Computed values

A sheet of CdCl2 (R-3m) (1 layer) was studied in vdW-DF-cx, where its ionization energy equals 7.92 eV. Experiment gives NbSe2 (P63/mmc) a work function of 5.9 eV. A nanosheet of NbSe2 (#194) (number of layers: 3) was studied in optB88-vdW, where its work function equals 5.81 eV. TaMoSSe3 (#156) was studied in rev-vdW-DF2 (remark: doubtful), where its density of states within about 0.4 eV of the Fermi level equals 0.381 states/eV per atom. ordered Mg0.2Zn0.8S (11-20) (#160) (5.8 Å thick layer) was studied in LDA, where its computed band gap equals 2.89 eV. Within r2SCAN, P substituting for O in hexagonal LiO (P63/mmc) (1 in 16) is found to have a net spin moment of the cell of 1 μB and a largest spin moment on one atom of 0.320 μB. CoNiGeSi (#26) was studied in PBEsol, where its lattice constant a equals 3.218 Å, its lattice constant b equals 5.814 Å, its lattice constant c equals 5.228 Å, its density equals 7.413 g/cm³, its mean distance to the nearest neighbour equals 2.281 Å and its shortest distance between two atoms equals 2.268 Å. A film with its surfaces parallel to the (11-20) planes of WN (approximately 7 Å thick, with Mo on the outermost W sites) was studied in vdW-DF-cx, where its work function equals 4.17 eV. Within PBEsol, a nanosheet of ordered Sn0.5Ge0.5Te2 is found to have a density of states within about 0.4 eV of the Fermi level of 0.646 states/eV per atom. Within PBEsol, In2GaAs3 (#9) is found to have a lattice constant a of 7.277 Å, a lattice constant b of 12.63 Å, a lattice constant c of 7.265 Å, a density of 5.522 g/cm³, a mean distance to the nearest neighbour of 2.516 Å and a β of the conventional cell of 109.3 °. ordered YSc0.5In0.5N2 (010) (#12) (5.0 Å thick layer) was studied in PBEsol, where its surface energy equals 2.43 J/m2. The (11-20) surface of IrCu (P-6m2) (8.0 Å film) was studied in PBEsol, where its work function equals 4.70 eV. LiNbO3-type ZnGeO3 (11-20) (#161) (5.1 Å thick layer) was studied in PBE+D3, where its electron affinity equals 5.41 eV. TiSnO4 (#119) was studied in PBE, where its computed widest gap near the Fermi level equals 2.319 eV and its computed gap between filled and empty levels equals 2.319 eV. When bulk RbGeCl3 (P21/m) is measured, the optical gap is 3.9 eV (powder, UV-visible absorption edge). RbGeCl3 (100) (#11) (5.5 Å thick layer) was studied in PBE+D3(BJ), where its computed smallest direct gap equals 3.978 eV. Within PBEsol, the (11-20) surface of HgZnS2 (P3m1) (3.9 Å film) is found to have an electron affinity of 3.86 eV. Within r2SCAN, WVO4 (100) (#65) (9.9 Å thick layer) (remark: not the ground state) is found to have a net moment of 0.29 μB/atom. theta-TaN (11-20) (8.8 Å thick layer) was studied in PBE (remark: doubtful: it includes the strain energy of another functional's geometry), where its surface energy equals 3.40 J/m2. Neutral antisite gallium on the indium sublattice (Ga_In) (site 3 of 3) in ordered IrIn1.25Ga0.75 (#215) (48-atom simulation cell) was studied in r2SCAN, where its mean outward shift of the defect site's first shell of neighbours equals -0.143 Å and its largest shift of a host atom equals 0.143 Å. A nanosheet of ordered In0.5Ga0.5S (#160) (number of layers: 4) was studied in HSE06@PBE, where its computed band gap equals 1.52 eV. A neutral sulfur vacancy defect (Vac_S) (next to 1 Cu and 3 Zr) in LiCuZr4S8 (#119) (28-atom supercell, elemental reference states) was studied in PET-MAD-S 1.6 (machine-learned potential), where its defect formation energy equals 4.60 eV. ordered W0.5Mo0.5SSe (#6) was studied in GFN1-xTB (tight binding) (remark: doubtful: it relaxed to a cell whose proportions differ from the given one's by over 8%), where its bulk modulus equals 54 GPa. Within r2SCAN, a gallium substitutional on titanium (Ga_Ti) in ordered Hf0.5Ti0.5O2 (#18) (1 out of 4) is found to have a substitution energy of 6.33 eV. A film with its surfaces parallel to the (010) planes of InSb (approximately 9 Å thick, with Bi on the outermost Sb sites) was studied in PBE (remark: doubtful), where its density of states within about 0.2 eV of the Fermi level equals 0.423 states/eV per atom. Within PET-OMat-S (machine-learned potential), CdHgSTe (R3m) is found to have a shear modulus (Hill average) of 9.48 GPa, a Young's modulus (Hill average) of 26.24 GPa, an elastic constant C11 of 56.80 GPa, an elastic constant C12 of 27.68 GPa, an elastic constant C13 of 25.41 GPa and an elastic constant C33 of 69.65 GPa. ordered Mg0.25Cd0.25Zn0.5Se (#8) was studied in PBE0, where its computed band gap equals 3.02 eV. Within LDA, Sc2InGaO6 (R3) (remark: doubtful: it includes the strain energy of another functional's geometry) is found to have an energy of formation of -2.93 eV/atom. As measured, SiO2 (amorphous) has an ionisation energy of 9.4 eV. Within LDA, α-quartz SiO2 (0001) (9.1 Å thick layer) is found to have an ionization energy of 8.41 eV. Within EAM (force field), NiFe (10-10) (#166) (5.8 Å thick layer) is found to have a surface energy of 1.78 J/m2. Within PBEsol, InScO3 (R3c) (remark: without LO-TO splitting) is found to have a top optical phonon of 624 cm-1. Within rSCAN, VCrF6 (R-3) is found to have a largest spin moment on one atom of 2.437 μB. Within SevenNet-0 (machine-learned potential), ordered K0.5Li0.5Ta0.5Nb0.5O3 (#146) is found to have a volume of 12.9 Å³/atom. TaW2Mo2 (#139) was studied in EAM (force field) (remark: without LO-TO splitting), where its top optical phonon equals 216 cm-1.